PET-OMAD-S (machine-learned potential) predicts that trigonal BaCd2Sb2 (P-3m1) (using the BaCd2As2 cell parameters) (remark: without LO-TO splitting) has a top zone-centre optical mode of 181 cm⁻¹. SevenNet-l3i5 (machine-learned potential) predicts that trigonal Li2MnO2 (P-3m1) has a lowest optical-branch frequency at the BZ center (negative for an imaginary mode) of 192.7 cm⁻¹. PBE gives Ba2H6CoO6 (P21/c) a largest single-site spin moment (m_max) of 2.436 μ_B. SevenNet-0 (machine-learned potential) gives cubic PtBiTe (P213) a cell volume per atom of 25.7 A^3/atom. PET-OMat-S (machine-learned potential) predicts that rhombohedral lanthanum oxyfluoride has a cell volume per atom of 16.1 A^3/atom. Experiment gives it a volume of 15.96 Å³/atom (diffraction). PET-OMat-S (machine-learned potential) predicts that monoclinic Cs4Ti2S5 (Cm) has a formation energy of -1.18 eV atom⁻¹. PBEsol gives monoclinic ordered NiSi0.75Ge0.25 (Pm) (under biaxial strain of -3.6% in the (010) plane) a cell volume per atom of 11.8 A^3/atom. PET-MAD-S 1.6 (machine-learned potential) predicts that tetragonal InAuP2 (P-4m2) (remark: doubtful: it relaxed to a cell whose proportions differ from the given one's by over 8%) has a cell volume per atom of 22.9 A^3/atom.